Within HLE16, Ba2Bi2O2Se3 (C2/m) is found to have an average electronic part of the relative permittivity of 7.052 and a static refractive index n(0) averaged over directions of 2.656.
Cs4Cu3Ag (Pmm2) (-1% biaxial strain in the (001) plane) was studied in r2SCAN, where its E_strained − E_unstrained equals 0.514 meV/atom and its average in-plane stress (σxx + σyy)/2 (tensile > 0) equals -0.213 GPa.
Within SevenNet-0 (machine-learned potential), PtAg (P-6m2) is found to have a formation energy of -0.03 eV atom⁻¹.
Within r2SCAN, AlB2-type ZrB2 (P6/mmm) (ε_[1-100] = -2.4%, uniaxial) is found to have a density of electronic states g(E) within roughly 0.2 eV on either side of the Fermi level of 0.091 states/eV per atom, an E_strained − E_unstrained of 10.59 meV/atom and an applied uniaxial stress (σ > 0 for tension) of -14.02 GPa.
Fe3Zn (Cmmm) was studied in HSE06, where its calculated VBM–CBM gap equals 0.00 eV.
V3MoS5Se3 (P3m1) was studied in MS-PBEl (remark: doubtful: it includes the strain energy of another functional's geometry), where its formation energy equals -0.77 eV atom⁻¹.
Within HSE06, Ca2ScSe3 (Immm) (lattice parameters set to Ca2LaSe3 values) is found to have a calculated VBM–CBM gap of 0.00 eV.
Within TPSSh, CdI2-type HfSe2 (ε_[0001] = -0.5%, uniaxial) is found to have a calculated minimum direct band gap of 2.074 eV. When unstrained HfSe2 (1T, P-3m1) is measured, the smallest direct gap is 2.02 eV (reflectivity).
Within GAM, CaCdAsH (P6_3mc) (uniaxially strained by +1.5% along [11-20], zero transverse strain) (remark: doubtful) is found to have an average electronic part of the relative permittivity of 9.345 and a static refractive index n(0) averaged over directions of 3.057.
Within DD-RSH-CAM, cubic perovskite CsMgCl3 (Pm-3m) (at 4 GPa) is found to have a calculated VBM–CBM gap of 7.66 eV. Measurements on CsMgCl3 (P63/mmc) at ambient pressure find a band gap of 8.5 eV.
Within PET-OMat-S (machine-learned potential), Li2Se (Fdd2) is found to have an average volume per atom of 17.6 Å³ per atom. Experiment gives Li2Se (Fm-3m) a volume of 18.05 Å³/atom (diffraction).
Within SevenNet-0 (machine-learned potential), Mg2CdNi3Zn2 (Immm) (on the lattice of Mg2CdPd3Zn2) (remark: without LO-TO splitting) is found to have a highest Γ-point phonon frequency of 221 1/cm.
wurtzite GaP (P6_3mc) was studied in PBEsol, where its polycrystalline shear modulus in the Voigt-Reuss-Hill approximation equals 52.61 GPa, its VRH Young's modulus equals 130.7 GPa, its highest zone-center phonon frequency of the computed cell equals 365.8 1/cm, its Poisson's ratio (Voigt–Reuss–Hill average) equals 0.242, its polycrystalline longitudinal sound velocity equals 6.092 km s⁻¹ and its transverse elastic wave velocity in the polycrystal equals 3.555 km s⁻¹. Experimentally, GaP (F-43m) has a shear modulus of 55.3 GPa (isotropic average of measured elastic constants), a Young's modulus of 139 GPa (polycrystal, 298 K), a Poisson's ratio of 0.31 (single crystal), a longitudinal speed of sound of 6.32 km/s (298 K) and a transverse speed of sound of 3.75 km/s.
Within PET-MAD-S 1.6 (machine-learned potential), BaZn2As2 (P4/mmm) (remark: doubtful: it relaxed to a cell whose proportions differ from the given one's by over 8%) is found to have a lowest ω_opt(Γ) (< 0 if imaginary) of 34.99 1/cm.
Within LDA, Ta3NbTe8 (R-3m) is found to have a formation energy of -0.35 eV atom⁻¹.
Within LAK, BeCu2Cl4 (I-42m) (at 16 GPa) is found to have a calculated minimum direct band gap of 3.502 eV.
In4Al2NSb2As3 (Pm) was studied in r2SCAN, where its average volume per atom equals 26.1 Å³ per atom.
Within MACE-MPA-0 (machine-learned potential), CdMgZn3STe4 (Cm) is found to have a transverse elastic wave velocity in the polycrystal of 1.931 km s⁻¹ and a Debye temperature from elastic wave velocities of 207.4 K.
Zn2Si2Bi3Sb (C2) was studied in PBEsol, where its average volume per atom equals 29.3 Å³ per atom.
CO2 (P4_2/mnm) (at 4 GPa) was studied in HSE06+D3 (remark: doubtful: two programs disagree under rVV10), where its calculated minimum direct band gap equals 9.254 eV.
Within r2SCAN, Sc3Ni2Zn (P4/mmm) (+2.4% biaxial strain parallel to (100)) (remark: without LO-TO splitting) is found to have a highest Γ-point phonon frequency of 262 1/cm.
Ca3Cu2O5 (Immm) was studied in r²SCAN+rVV10, where its formation energy equals -2.29 eV atom⁻¹.
Within HSE06, BaSr2NiO4 (C2/c) is found to have a calculated VBM–CBM gap of 3.27 eV.
LaGa6 (P4/mmm) was studied in LDA (remark: doubtful: it includes the strain energy of another functional's geometry), where its formation energy equals -0.37 eV atom⁻¹.
Zr2NbTiSi4 (Pm) was studied in r2SCAN, where its density of electronic states g(E) within roughly 0.2 eV on either side of the Fermi level equals 0.419 states/eV per atom.
Within MACE-MPA-0 (machine-learned potential), Ti4AsN2S (P-6m2) is found to have a polycrystalline shear modulus in the Voigt-Reuss-Hill approximation of 109.9 GPa, a VRH Young's modulus of 278.9 GPa, a C11 of 326.3 GPa, a C12 of 125.7 GPa, a C13 of 152.5 GPa and a C33 of 299.0 GPa.
half-Heusler YPdSb (-3.6% (001) biaxial strain, out-of-plane dimension fixed) was studied in LDA, where its E_strained − E_unstrained equals 49.42 meV/atom and its average in-plane stress (σxx + σyy)/2 (tensile > 0) equals -10.71 GPa.
MnAg2AuS4 (I-42m) was studied in HSE06, where its calculated VBM–CBM gap equals 0.00 eV.
ScZn3 (P6_3/mmc) was studied in r2SCAN, where its density of electronic states g(E) within roughly 0.2 eV on either side of the Fermi level equals 0.436 states/eV per atom.
Within r2SCAN, IrPdO4 (Cmmm) (+1.5% biaxial strain parallel to (001)) is found to have a density of electronic states g(E) within roughly 0.2 eV on either side of the Fermi level of 0.331 states/eV per atom, a spin polarization P close to the Fermi level of 0.17 %, a largest atomic spin magnetic moment of 0.510 Bohr magnetons, an E_strained − E_unstrained of 5.292 meV/atom and an average in-plane stress (σxx + σyy)/2 (tensile > 0) of 5.067 GPa.
Within HSE06, B1 CdSe (+2.4% biaxial strain parallel to (110)) (remark: doubtful) is found to have a calculated VBM–CBM gap of 0.37 eV. Experiment gives unstrained CdSe (phase not stated) a band gap of 1.83 eV (4.2 K).
Within PET-MAD-S 1.6+D3(BJ) (machine-learned potential), W3MoS3Se5 (P3m1) is found to have an average volume per atom of 19.6 Å³ per atom.